Computed values

Calculations on In2Ga3N5 (space group #119) with optB88-vdW (remark: doubtful: it includes the strain energy of another functional's geometry) yield a ΔEf of -0.33 eV/atom.
Calculations on SbAsO4 (space group #109) (in the RuAsO4 lattice) with PET-OMat-S (machine-learned potential) (remark: without LO-TO splitting) yield a highest Γ-point phonon frequency of 875 1/cm.
Calculations on Sc3ZnGa2 (space group #123) with optB88-vdW (remark: doubtful: it includes the strain energy of another functional's geometry) yield a ΔEf of -0.56 eV/atom.
Calculations on ScAlN2 (space group #160) ((0001) plane strained biaxially by +1%) with r2SCAN meta-GGA yield a calculated minimum vertical band gap of 3.513 eV.
Calculations on gallium(III) selenide (Ga2Se3) (space group #109) (+2.4% (001) biaxial strain, out-of-plane dimension fixed) with GGA-PBEsol (remark: without LO-TO splitting) yield a highest Γ-point phonon frequency of 292 1/cm.
Calculations on TiSi3C4 (space group #160) with HSE06 hybrid DFT yield a lowest optical-branch frequency at the BZ center (negative for an imaginary mode) of 116.5 1/cm.
With PET-OMat-S+D3(BJ) (machine-learned potential), we obtain for chalcostibite copper antimony disulfide a mean atomic volume of 20.1 Å3/atom. Measurements on it find a volume of 20.70 Å³/atom (diffraction).
Calculations on potassium chloride (KCl) (space group #63) with r2SCAN meta-GGA yield an average high-frequency dielectric constant of 1.968 and a mean long-wavelength refractive index of 1.403. In the lab, KCl (Fm-3m) shows a refractive index of 1.45 (at 10600 nm). In the lab, KCl (NaCl type, Fm-3m) shows an electronic permittivity of 2.13.
With r2SCAN meta-GGA, we obtain for Li4OBrI (space group #107) a mean atomic volume of 17.1 Å3/atom.
With GGA-PBEsol, we obtain for CsScSSe (space group #160) (remark: without LO-TO splitting) a highest Γ-point phonon frequency of 299 1/cm.
Calculations on MgCdPb2P4 (space group I-4) with PET-OMat-S+D3(BJ) (machine-learned potential) yield a lowest optical-branch frequency at the BZ center (negative for an imaginary mode) of 45.49 1/cm.
Calculations on PbSiO4 (space group #65) with RPA@r2SCAN yield a ΔEf of -1.71 eV/atom.